Relaxed structures from a DFT study of interstitial Au in PbS (Fm-3m)

They can include metastable forms and reference structures, such as a clean host or a free molecule. Learned potentials proposed many of the starting structures, and made any amorphous part.

A periodic cell (AuPb64S64, charge +1), relaxed in r2SCAN+rVV10:
129
Lattice="-11.8838 0 11.8838 0 11.8838 11.8838 -11.8838 11.8838 0" pbc="T T T"
Pb -8.922 6.003 2.917
Pb -2.981 0.015 2.974
S -2.978 2.979 2.974
Pb -2.981 5.945 2.975
S -5.951 5.953 2.983
S -8.92 8.925 2.959
Pb -5.946 8.914 2.982
S -11.891 11.894 2.964
Pb -8.922 11.886 2.974
S -5.794 2.974 5.786
Pb -5.955 0.011 5.946
S -8.968 5.923 5.887
Pb -5.954 5.944 5.945
Pb -11.939 6.003 5.934
S -2.988 5.953 5.945
S -11.896 8.924 5.935
Pb -8.929 8.898 5.927
S -5.952 8.903 5.945
Pb -2.99 8.913 5.938
S -14.868 11.888 5.946
Pb -11.881 11.886 5.933
S -8.929 11.872 5.926
S -11.853 14.863 5.935
Pb -5.963 11.863 5.955
Pb -14.753 14.864 5.958
Au -7.431 2.964 7.425
Pb -8.91 0.011 8.902
Pb -8.911 5.944 8.902
Pb -14.867 5.959 8.916
S -11.873 5.953 8.904
Pb -2.928 6.001 8.913
S -14.851 8.92 8.914
Pb -11.873 8.915 8.909
S -8.911 8.905 8.904
Pb -5.936 8.895 8.92
S -2.967 8.924 8.914
Pb -17.818 8.953 8.922
Pb -14.816 11.847 8.914
S -11.858 11.887 8.903
Pb -8.901 11.863 8.893
S -5.931 11.872 8.924
Pb -2.981 11.885 8.916
S -14.672 14.865 8.913
Pb -11.791 14.864 8.891
S -8.878 14.861 8.87
S -11.856 17.84 8.903
S -5.895 5.923 8.961
S -17.781 11.911 8.959
S -9.07 2.977 9.062
Pb -17.365 14.879 9.375
Pb -8.899 14.865 11.784
S -5.939 14.863 11.846
S -8.91 17.84 11.85
Pb -11.882 0.015 11.874
Pb -14.849 2.98 11.891
S -11.881 2.98 11.877
Pb -11.881 5.945 11.874
Pb -17.824 5.959 11.872
S -14.855 5.951 11.885
S -8.911 5.954 11.867
Pb -5.943 6.001 11.928
S -17.826 8.92 11.889
Pb -14.849 8.917 11.891
S -11.885 8.919 11.878
Pb -8.917 8.914 11.866
S -5.942 8.924 11.889
Pb -2.965 8.93 11.891
Pb -17.825 11.847 11.923
S -20.794 11.889 11.871
S -14.848 11.896 11.892
Pb -11.878 11.864 11.87
S -8.909 11.887 11.853
Pb -5.94 11.885 11.875
S -2.97 11.894 11.886
S -11.884 14.864 11.879
S -14.848 17.833 11.892
Pb -11.879 17.866 11.871
S -11.886 20.809 11.878
Pb -20.782 14.865 11.986
Pb -14.762 14.863 11.977
S -17.827 14.865 12.067
S -8.917 14.866 14.665
Pb -5.965 14.863 14.746
Pb -11.897 2.981 14.842
S -11.892 5.951 14.848
Pb -11.898 8.916 14.842
S -8.921 8.92 14.843
Pb -8.919 11.848 14.81
S -11.897 11.895 14.842
Pb -11.984 14.864 14.755
S -11.899 17.833 14.841
Pb -11.899 20.813 14.841
Pb -8.924 5.96 14.858
S -14.862 8.919 14.855
Pb -5.947 8.932 14.867
S -17.836 11.887 14.882
Pb -14.869 11.864 14.862
S -5.951 11.888 14.865
S -20.804 14.864 14.887
Pb -17.849 14.864 14.949
S -14.86 14.864 14.855
S -17.837 17.839 14.884
Pb -14.868 17.865 14.861
S -14.861 20.808 14.854
Pb -9.381 14.883 17.358
Pb -11.882 5.96 17.815
S -11.896 8.919 17.819
Pb -8.929 8.955 17.811
Pb -11.93 11.848 17.82
S -14.886 11.886 17.831
S -8.963 11.911 17.776
Pb -20.799 14.865 17.824
Pb -14.955 14.865 17.841
S -12.074 14.865 17.822
S -20.815 17.844 17.808
S -14.889 17.839 17.83
Pb -17.849 17.863 17.841
S -17.835 20.817 17.829
Pb -14.874 20.815 17.824
S -17.869 14.86 17.862
Pb -11.873 8.932 20.792
S -11.875 11.889 20.788
Pb -17.831 14.864 20.792
S -14.894 14.864 20.8
Pb -11.994 14.863 20.775
S -17.815 17.845 20.809
Pb -20.783 17.864 20.775
S -20.795 20.819 20.788
Pb -20.8 20.816 23.749

A periodic cell (AuPb64S64, charge -1), relaxed in r2SCAN+rVV10:
129
Lattice="-11.8838 0 11.8838 0 11.8838 11.8838 -11.8838 11.8838 0" pbc="T T T"
Pb -2.97 2.97 -0.002
Pb -5.924 5.915 0.009
Pb -8.938 8.933 0.012
Pb -5.947 2.981 2.98
S -2.966 2.968 2.961
Pb -0.003 2.971 2.966
S -5.949 5.949 3.034
Pb -2.984 5.944 2.978
Pb -8.903 5.953 2.979
Pb -11.876 8.911 2.978
S -8.906 8.905 3.049
Pb -5.955 8.901 2.997
S -11.892 11.895 2.961
Pb -8.914 11.871 2.981
Pb -5.92 0.009 5.915
Pb -8.907 2.99 5.946
S -5.95 3.038 5.946
Pb -2.985 2.981 5.942
S -8.952 5.896 5.901
Pb -5.952 5.945 5.946
S -3.039 5.949 5.945
Pb -0.015 5.916 5.919
Pb -14.839 8.932 5.915
S -11.805 8.904 5.946
Pb -8.906 8.896 5.949
S -5.911 8.936 5.906
S -8.907 11.802 5.945
S -14.825 11.917 5.945
Pb -11.873 11.87 5.939
S -11.917 14.822 5.945
Pb -8.94 14.829 5.912
Pb -11.874 5.954 5.95
Pb -3.001 8.9 5.952
Pb -5.956 11.863 5.952
Pb -8.939 0.009 8.933
Pb -11.874 2.981 8.908
S -8.907 3.039 8.903
Pb -5.949 2.993 8.902
Pb -14.843 5.915 8.929
S -11.819 5.949 8.904
Pb -8.906 5.948 8.901
S -5.906 5.895 8.945
Pb -2.986 5.953 8.898
S -14.816 8.897 8.893
Pb -11.854 8.901 8.897
S -8.949 8.936 8.941
Pb -5.955 8.894 8.899
S -3.056 8.902 8.9
Pb -0.02 8.933 8.934
S -5.95 11.798 8.903
S -17.838 11.9 8.9
Pb -14.829 11.912 8.905
S -11.889 11.897 8.909
Pb -8.901 11.861 8.898
Pb -2.986 11.87 8.909
S -14.846 14.844 8.91
Pb -11.888 14.849 8.903
S -8.896 14.82 8.892
Pb -5.916 14.825 8.935
S -11.898 17.844 8.894
Pb -9.018 17.705 9.009
Pb -17.639 9.08 9.098
S -8.909 5.949 11.814
S -5.952 8.903 11.797
S -11.892 2.967 11.887
Pb -8.912 2.981 11.87
S -14.826 5.949 11.91
Pb -11.875 5.942 11.87
Pb -5.955 5.954 11.869
S -17.844 8.899 11.92
Pb -14.831 8.91 11.908
S -11.895 8.916 11.891
Pb -8.9 8.901 11.852
Pb -2.983 8.91 11.872
S -20.792 11.919 11.912
Pb -17.831 11.911 11.908
S -14.849 11.893 11.887
Pb -11.885 11.891 11.882
S -8.912 11.897 11.885
Pb -5.943 11.869 11.868
S -2.965 11.895 11.888
Pb -0.003 11.885 11.882
S -17.826 14.847 11.892
Pb -8.906 14.849 11.884
S -5.949 14.82 11.913
Pb -14.853 14.861 11.882
S -11.888 14.856 11.884
S -14.847 17.828 11.889
Pb -11.893 17.834 11.889
S -8.898 17.843 11.888
S -11.922 20.793 11.917
Pb -8.934 5.916 14.838
S -11.915 5.951 14.822
S -14.846 8.916 14.84
Pb -11.908 8.911 14.831
S -8.899 8.9 14.813
Pb -5.919 8.933 14.832
S -17.828 11.898 14.848
S -11.89 11.894 14.847
Pb -8.909 11.908 14.829
S -5.949 11.92 14.82
Pb -2.97 11.884 14.85
S -20.792 14.823 14.821
S -8.915 14.848 14.842
S -14.852 14.855 14.848
S -17.843 17.844 14.84
Pb -14.849 17.836 14.844
S -11.895 17.829 14.843
S -14.822 20.794 14.814
Pb -14.855 11.889 14.852
Pb -17.835 14.85 14.851
Pb -11.885 14.861 14.85
Pb -9.09 9.063 17.649
S -20.973 17.629 17.648
S -17.628 20.983 17.618
Pb -17.73 17.707 17.723
S -11.924 8.9 17.839
S -14.852 11.896 17.823
Pb -11.909 11.907 17.828
S -8.905 11.894 17.833
S -17.844 14.82 17.841
Pb -14.855 14.848 17.832
S -11.895 14.848 17.822
S -14.849 17.841 17.838
Au -19.302 19.425 19.323
S -11.917 11.921 20.787
S -14.825 14.818 20.788
S -17.649 17.619 20.969
S -21.004 20.985 20.992

A periodic cell (AuPb27S27, charge +1), relaxed in r2SCAN+rVV10 with forces of up to 0.17 eV/Å left:
55
Lattice="8.9129 0 -8.9129 0 8.9129 -8.9129 8.9129 8.9129 0" pbc="T T T"
Pb 14.403 12.328 -15.333
S 8.967 8.856 -14.807
S 11.772 11.907 -14.775
S 14.889 14.99 -14.837
S 6.017 8.893 -11.855
Pb 8.907 8.894 -11.91
Pb 11.862 11.862 -11.905
Pb 8.927 14.83 -11.886
Pb 14.852 14.863 -11.907
Pb 11.869 17.778 -11.878
Pb 9.01 3.002 -11.815
S 8.982 5.948 -11.834
S 11.937 8.886 -11.831
S 9 11.866 -11.808
S 14.952 11.94 -11.765
S 11.954 14.838 -11.838
Pb 14.77 8.743 -11.725
S 6.043 11.897 -9.056
Pb 8.889 5.925 -8.948
S 11.96 5.921 -8.852
S 6.006 5.955 -8.891
S 3.031 8.909 -8.866
Pb 5.958 8.89 -8.939
S 8.974 8.886 -8.887
Pb 11.862 8.87 -8.924
S 14.912 8.915 -8.851
Pb 8.913 11.864 -8.95
S 11.957 11.87 -8.854
Pb 14.8 11.874 -8.903
S 8.971 14.836 -8.857
Pb 11.871 14.844 -8.933
Pb 8.94 17.775 -8.924
S 8.989 2.947 -8.845
Pb 8.86 2.928 -5.97
S 5.947 2.988 -5.955
Pb 5.912 5.896 -5.98
S 5.979 8.787 -5.98
Pb 9.02 8.799 -6.009
Pb 11.836 11.871 -5.995
Pb 8.899 14.833 -5.957
Pb 5.944 0.04 -5.936
S 8.947 5.888 -5.895
S 3.004 5.958 -5.889
Pb 11.776 5.995 -5.946
Pb 2.967 8.896 -5.934
S 11.944 8.914 -5.901
S 8.961 11.85 -5.868
Au 6.891 10.7 -4.784
Pb 5.915 2.929 -3.046
Pb 2.938 5.922 -2.998
S 3.055 2.955 -2.904
S 6.002 5.893 -2.945
S 9.006 8.874 -2.895
Pb 2.873 2.939 -0.094
Pb 5.948 5.992 -0.106

A periodic cell (AuPb27S27, charge -1), relaxed in r2SCAN+rVV10:
55
Lattice="8.9129 0 -8.9129 0 8.9129 -8.9129 8.9129 8.9129 0" pbc="T T T"
S 9.022 8.965 -14.904
S 11.93 11.87 -14.876
Pb 11.848 14.835 -14.819
S 15.01 14.579 -14.75
Pb 6.317 9.129 -14.521
Pb 5.97 5.935 -11.897
S 8.938 6.007 -11.911
Pb 8.979 8.944 -11.858
S 11.893 8.939 -11.919
Pb 11.917 11.909 -11.919
S 14.877 11.933 -11.889
S 8.947 11.952 -11.905
S 11.901 14.865 -11.915
S 5.937 8.963 -11.822
Pb 5.964 11.941 -11.845
S 15.1 8.999 -9.213
Pb 11.734 8.96 -9.104
S 11.795 5.744 -9.046
Pb 6.03 14.822 -9.003
S 8.94 3.001 -8.934
Pb 3.025 5.934 -8.909
S 5.934 5.89 -8.913
Pb 8.931 5.928 -8.942
S 3.061 8.814 -8.882
Pb 5.963 8.878 -8.902
S 8.926 8.934 -8.947
Pb 2.993 11.848 -8.938
S 11.911 11.806 -8.94
Pb 14.885 11.842 -8.942
S 5.97 11.861 -8.916
Pb 8.932 11.906 -8.928
S 8.929 14.859 -8.942
Au 13.557 7.759 -7.3
Pb 9.005 3.037 -5.971
Pb 0.036 5.935 -5.963
S 3.02 5.895 -5.999
Pb 5.957 5.942 -5.98
S 8.926 5.973 -5.966
S 5.894 8.795 -6.041
Pb 3.036 8.885 -5.974
Pb 5.981 11.838 -5.954
Pb 11.903 11.84 -5.96
S 8.957 11.933 -5.966
S 5.99 2.94 -5.941
Pb 8.898 8.953 -5.946
S 11.631 9.002 -5.752
Pb 2.97 0.021 -2.972
Pb 0.02 2.997 -2.997
S 2.999 3.004 -2.991
Pb 2.992 5.926 -2.999
S 5.967 5.966 -3.006
Pb 8.943 5.977 -2.995
Pb 5.989 8.947 -3.037
S 8.927 8.984 -3.014
Pb 0.057 0.021 -0.053

A periodic cell (AuPb27S27, charge +1), relaxed in HSE06:
55
Lattice="8.9129 0 -8.9129 0 8.9129 -8.9129 8.9129 8.9129 0" pbc="T T T"
Pb 11.833 11.881 -17.764
S 8.883 8.915 -14.865
Pb 8.963 11.881 -14.893
S 11.879 11.873 -14.851
Pb 17.744 14.924 -14.885
Pb 14.788 11.883 -14.839
S 14.815 14.87 -14.838
S 8.91 5.94 -11.886
Pb 8.902 8.845 -11.913
S 11.883 8.88 -11.916
S 9.022 11.884 -11.891
Pb 11.887 11.882 -11.938
S 14.803 11.86 -11.92
Pb 17.708 11.881 -11.895
S 11.887 14.891 -11.915
Pb 14.817 14.899 -11.911
S 5.967 8.897 -11.844
Pb 6.354 11.912 -11.461
S 11.868 11.892 -9.067
Pb 11.842 8.847 -8.975
Pb 14.832 11.881 -9.016
Pb 11.842 14.926 -8.984
S 8.896 2.97 -8.922
S 5.929 5.938 -8.904
Pb 8.872 5.946 -8.942
S 11.866 5.946 -8.936
Pb 14.813 6.012 -8.903
Pb 5.902 8.843 -8.911
S 2.952 8.918 -8.933
S 8.895 8.925 -8.92
S 14.838 8.909 -8.906
Pb 17.784 8.905 -8.942
Pb 8.878 11.878 -8.932
S 8.898 14.838 -8.916
S 5.926 11.881 -8.792
Pb 11.408 11.914 -6.408
S 6.056 2.947 -6.103
S 2.901 5.925 -6
Pb 5.885 5.929 -5.96
Pb 11.838 5.99 -5.974
Pb 8.839 8.845 -5.971
Pb 2.926 8.866 -5.973
S 11.818 8.911 -5.997
Pb 14.796 8.915 -5.958
S 8.879 5.942 -5.949
S 5.901 8.863 -5.93
S 8.748 11.887 -5.947
Au 4.423 2.939 -4.474
Pb 2.939 5.934 -3.013
Pb 8.911 6.013 -3.001
Pb 5.901 8.873 -3.002
S 8.908 8.914 -2.979
Pb 11.856 8.918 -3.018
S 5.976 5.922 -2.921
S 2.793 2.971 -2.843

A periodic cell (AuPb27S27, net moment 1 μB), relaxed in HSE06:
55
Lattice="8.9129 0 -8.9129 0 8.9129 -8.9129 8.9129 8.9129 0" pbc="T T T"
S 14.872 14.813 -14.872
Pb 5.937 8.896 -14.784
S 11.908 11.873 -14.831
Pb 11.892 14.845 -14.846
S 8.941 8.901 -14.708
Pb 3.044 8.897 -11.888
S 5.973 8.93 -11.854
Pb 11.848 11.921 -11.885
S 14.825 11.9 -11.919
Pb 17.805 11.86 -11.878
S 11.87 14.824 -11.868
Pb 14.849 14.796 -11.887
S 8.893 5.909 -11.84
Pb 8.87 8.897 -11.833
S 11.738 8.894 -11.83
S 8.905 11.94 -11.838
Au 16.33 8.942 -10.411
Pb 5.995 8.9 -8.956
Pb 11.917 3.011 -8.907
S 5.982 5.873 -8.936
Pb 8.927 5.897 -8.902
S 11.917 5.904 -8.897
S 3.118 8.89 -8.885
S 8.898 8.919 -8.928
Pb 11.826 8.897 -8.891
S 5.987 11.903 -8.925
Pb 8.918 11.898 -8.911
S 11.923 11.878 -8.891
Pb 14.867 11.851 -8.935
Pb 11.929 14.775 -8.899
Pb 5.958 14.856 -8.916
S 8.983 2.982 -8.841
S 8.981 14.852 -8.841
S 14.7 8.887 -8.744
Pb 0.452 8.879 -8.461
S 5.998 8.882 -6.09
Pb 5.945 5.857 -5.981
Pb 8.936 8.898 -6.001
Pb 5.941 11.919 -5.977
S 5.965 2.962 -5.947
Pb 8.921 3.016 -5.91
S 2.988 5.914 -5.927
S 8.93 5.914 -5.905
Pb 2.984 8.893 -5.93
S 11.915 8.892 -5.911
S 8.935 11.887 -5.903
Pb 11.886 11.854 -5.94
Pb 8.926 14.777 -5.9
Pb 5.477 8.85 -3.437
S 9.086 8.931 -3.126
Pb 5.933 2.983 -2.979
Pb 2.933 5.862 -2.966
S 5.89 5.946 -3.026
Pb 8.906 5.95 -2.957
S 2.972 2.973 -2.949

A periodic cell (AuPb27S27, charge -1), relaxed in HSE06:
55
Lattice="8.9129 0 -8.9129 0 8.9129 -8.9129 8.9129 8.9129 0" pbc="T T T"
S 15.082 14.945 -15.104
S 11.747 11.642 -14.99
Pb 8.912 11.861 -14.865
Pb 14.856 17.772 -14.871
S 8.91 8.949 -14.847
Au 13.415 13.624 -13.323
S 8.961 5.974 -11.89
S 5.947 8.854 -11.876
Pb 8.938 8.935 -11.895
S 11.89 8.898 -11.885
S 8.904 11.894 -11.88
Pb 11.868 17.774 -11.884
S 14.984 11.628 -11.757
Pb 11.783 11.822 -11.795
S 11.632 14.946 -11.661
Pb 6.216 6.086 -11.614
S 8.915 3.031 -8.91
Pb 2.942 5.958 -8.896
S 5.937 5.975 -8.865
Pb 8.923 5.958 -8.906
S 11.889 5.973 -8.95
S 2.981 8.947 -8.918
Pb 5.932 8.937 -8.887
Pb 11.885 8.924 -8.937
Pb 17.82 8.922 -8.92
S 8.922 8.978 -8.905
S 14.865 8.951 -8.907
Pb 2.962 11.859 -8.914
S 5.949 11.894 -8.921
Pb 8.911 11.904 -8.915
S 11.883 11.893 -8.923
Pb 14.858 11.861 -8.925
S 8.916 14.928 -8.911
Pb 11.66 6.028 -6.169
Pb 0.02 5.961 -5.969
Pb 2.958 8.876 -5.955
Pb 6.029 11.824 -6.045
S 5.901 2.931 -5.912
Pb 3.005 2.976 -5.907
S 3.037 5.823 -5.88
Pb 5.914 5.89 -5.913
S 8.877 5.972 -5.937
S 11.885 8.827 -5.943
S 5.942 8.898 -5.935
Pb 8.888 8.927 -5.941
S 8.902 11.893 -5.942
S 3 2.93 -3.016
Pb 5.903 2.982 -3.009
S 5.864 5.825 -3.048
Pb 2.998 5.889 -2.998
Pb 5.943 8.876 -2.972
S 8.919 8.95 -2.962
Pb 8.905 11.866 -2.967
Pb 8.88 5.966 -2.946
Pb 5.968 5.963 -0.031

A periodic cell (AuPb27S27, charge +1), relaxed in DD-RSH-CAM:
55
Lattice="8.9129 0 -8.9129 0 8.9129 -8.9129 8.9129 8.9129 0" pbc="T T T"
Pb 11.832 11.881 -17.766
S 8.884 8.916 -14.865
Pb 8.961 11.881 -14.894
Pb 17.743 14.921 -14.884
S 11.88 11.874 -14.849
Pb 14.786 11.882 -14.837
S 14.815 14.869 -14.838
S 8.908 5.939 -11.886
Pb 8.903 8.849 -11.913
S 11.883 8.882 -11.916
S 9.025 11.884 -11.892
Pb 11.888 11.883 -11.939
S 14.801 11.861 -11.921
Pb 17.71 11.881 -11.894
S 11.887 14.89 -11.915
Pb 14.817 14.898 -11.911
S 5.966 8.903 -11.844
Pb 6.355 11.911 -11.46
S 11.869 11.892 -9.07
Pb 11.843 8.851 -8.976
Pb 14.833 11.881 -9.014
Pb 11.843 14.923 -8.985
S 8.895 2.97 -8.922
S 5.929 5.938 -8.905
Pb 8.873 5.945 -8.942
S 11.866 5.946 -8.936
Pb 14.812 6.009 -8.901
Pb 5.901 8.846 -8.91
S 2.952 8.92 -8.932
S 8.895 8.927 -8.92
S 14.838 8.911 -8.907
Pb 17.784 8.905 -8.942
Pb 8.878 11.878 -8.932
S 8.898 14.835 -8.916
S 5.926 11.881 -8.79
Pb 11.406 11.912 -6.41
S 6.064 2.946 -6.109
S 2.902 5.919 -6
Pb 5.887 5.926 -5.961
Pb 11.839 5.989 -5.974
Pb 8.838 8.848 -5.97
Pb 2.927 8.866 -5.973
S 11.819 8.918 -5.997
Pb 14.798 8.916 -5.96
S 8.88 5.941 -5.949
S 5.901 8.864 -5.93
S 8.745 11.887 -5.947
Au 4.423 2.938 -4.475
Pb 2.938 5.931 -3.011
Pb 8.912 6.01 -3.001
Pb 5.902 8.873 -3.001
S 8.907 8.915 -2.98
Pb 11.854 8.921 -3.015
S 5.976 5.917 -2.922
S 2.787 2.972 -2.835

A periodic cell (AuPb27S27, net moment 1 μB), relaxed in DD-RSH-CAM:
55
Lattice="8.9129 0 -8.9129 0 8.9129 -8.9129 8.9129 8.9129 0" pbc="T T T"
Pb 11.918 11.92 -17.82
S 14.872 14.813 -14.871
Pb 5.936 8.895 -14.784
S 11.908 11.871 -14.831
Pb 11.892 14.844 -14.846
S 8.939 8.901 -14.705
Pb 3.043 8.896 -11.889
S 5.975 8.93 -11.852
Pb 11.846 11.918 -11.885
S 14.825 11.894 -11.919
S 11.871 14.825 -11.868
Pb 14.849 14.796 -11.887
S 8.892 5.91 -11.84
Pb 8.87 8.898 -11.832
S 11.738 8.894 -11.835
S 8.905 11.94 -11.839
Au 16.331 8.944 -10.409
Pb 5.995 8.899 -8.956
S 5.983 5.872 -8.937
Pb 8.927 5.897 -8.902
S 11.916 5.904 -8.897
S 3.122 8.89 -8.887
S 8.898 8.918 -8.928
Pb 11.827 8.897 -8.891
Pb 14.865 11.848 -8.932
S 5.987 11.903 -8.925
Pb 8.918 11.9 -8.911
S 11.921 11.877 -8.891
Pb 11.931 14.777 -8.9
Pb 5.957 14.857 -8.915
S 8.983 2.978 -8.841
S 8.981 14.856 -8.841
S 14.692 8.886 -8.736
Pb 0.454 8.881 -8.46
S 5.994 8.881 -6.09
Pb 5.946 5.858 -5.983
Pb 8.937 8.898 -6
Pb 5.942 11.916 -5.979
S 5.965 2.961 -5.946
Pb 8.92 3.013 -5.908
S 2.988 5.916 -5.927
S 8.929 5.914 -5.906
Pb 2.981 8.894 -5.933
S 11.914 8.892 -5.912
S 8.935 11.886 -5.905
Pb 11.887 11.854 -5.94
Pb 8.925 14.779 -5.898
Pb 5.479 8.852 -3.435
S 9.094 8.932 -3.134
Pb 5.933 2.985 -2.979
Pb 2.932 5.864 -2.966
S 5.891 5.95 -3.026
Pb 8.907 5.954 -2.957
Pb 8.895 11.858 -2.966
S 2.973 2.972 -2.949

A periodic cell (AuPb27S27, charge -1), relaxed in DD-RSH-CAM:
55
Lattice="8.9129 0 -8.9129 0 8.9129 -8.9129 8.9129 8.9129 0" pbc="T T T"
S 15.069 14.929 -15.092
S 11.762 11.656 -14.974
Pb 8.914 11.864 -14.865
Pb 14.856 17.769 -14.872
S 8.909 8.951 -14.846
Au 13.419 13.631 -13.32
S 8.971 5.976 -11.892
S 5.948 8.861 -11.875
Pb 8.936 8.934 -11.893
S 11.89 8.893 -11.885
S 8.898 11.893 -11.879
Pb 11.867 17.77 -11.884
S 14.969 11.642 -11.773
Pb 11.773 11.807 -11.788
S 11.644 14.929 -11.674
Pb 6.227 6.092 -11.604
S 11.89 5.975 -8.958
Pb 8.907 0.011 -8.92
S 8.915 3.032 -8.91
Pb 2.943 5.959 -8.895
S 5.935 5.977 -8.854
Pb 8.922 5.965 -8.907
S 2.982 8.949 -8.918
Pb 5.934 8.936 -8.889
Pb 11.883 8.923 -8.936
S 8.921 8.981 -8.905
S 14.864 8.953 -8.907
Pb 2.962 11.863 -8.912
S 5.95 11.893 -8.928
Pb 8.911 11.909 -8.915
S 11.883 11.892 -8.917
Pb 14.858 11.864 -8.926
S 8.916 14.929 -8.912
Pb 11.652 6.031 -6.177
Pb 6.036 11.808 -6.055
Pb 0.021 5.961 -5.968
Pb 2.958 8.875 -5.955
S 5.908 2.925 -5.918
Pb 3.007 2.975 -5.906
S 3.031 5.826 -5.886
Pb 5.911 5.885 -5.91
S 8.868 5.974 -5.937
S 11.883 8.834 -5.945
S 5.942 8.892 -5.935
Pb 8.89 8.925 -5.942
S 8.908 11.892 -5.943
S 2.994 2.925 -3.01
Pb 5.901 2.981 -3.01
S 5.87 5.829 -3.042
Pb 3.001 5.885 -3.001
Pb 5.942 8.875 -2.973
S 8.919 8.953 -2.963
Pb 8.903 11.869 -2.967
Pb 8.878 5.966 -2.947
Pb 5.966 5.963 -0.032

A periodic cell (AuPb27S27, charge -1), relaxed in r2SCAN+rVV10:
55
Lattice="8.9129 0 -8.9129 0 8.9129 -8.9129 8.9129 8.9129 0" pbc="T T T"
S 15.087 14.96 -15.109
S 11.742 11.63 -14.995
Pb 14.854 17.783 -14.87
S 8.908 8.945 -14.843
Au 13.415 13.629 -13.325
S 8.972 5.976 -11.889
S 5.951 8.851 -11.873
Pb 8.943 8.945 -11.895
S 11.893 8.887 -11.888
S 8.897 11.903 -11.88
Pb 11.87 17.785 -11.886
Pb 11.803 11.833 -11.818
S 14.993 11.615 -11.749
S 11.627 14.96 -11.657
Pb 6.219 6.075 -11.609
S 11.889 5.974 -8.96
Pb 8.906 0.018 -8.921
S 8.915 3.037 -8.911
Pb 2.944 5.958 -8.881
S 5.94 5.978 -8.855
Pb 8.925 5.962 -8.905
S 2.985 8.946 -8.919
Pb 5.931 8.946 -8.883
Pb 11.885 8.932 -8.943
S 14.858 8.948 -8.904
S 8.922 8.976 -8.905
S 5.949 11.903 -8.93
Pb 8.909 11.905 -8.916
S 11.884 11.9 -8.917
Pb 14.856 11.861 -8.907
S 8.913 14.922 -8.912
Pb 11.658 6.011 -6.17
Pb 8.895 2.949 -5.95
Pb 0.034 5.96 -5.968
Pb 2.959 8.851 -5.954
Pb 6.007 11.834 -6.024
S 5.904 2.935 -5.913
Pb 2.994 2.959 -5.919
S 3.03 5.82 -5.885
Pb 5.915 5.894 -5.915
S 8.868 5.974 -5.939
S 11.883 8.826 -5.946
S 5.94 8.888 -5.932
Pb 8.884 8.935 -5.941
S 8.91 11.901 -5.942
S 2.999 2.935 -3.011
Pb 5.913 2.963 -2.999
S 5.871 5.823 -3.039
Pb 2.998 5.894 -2.998
Pb 5.942 8.851 -2.972
S 8.921 8.949 -2.968
Pb 8.922 11.865 -2.97
Pb 8.864 5.965 -2.95
Pb 2.964 2.947 -0.017
Pb 5.963 5.963 -0.045
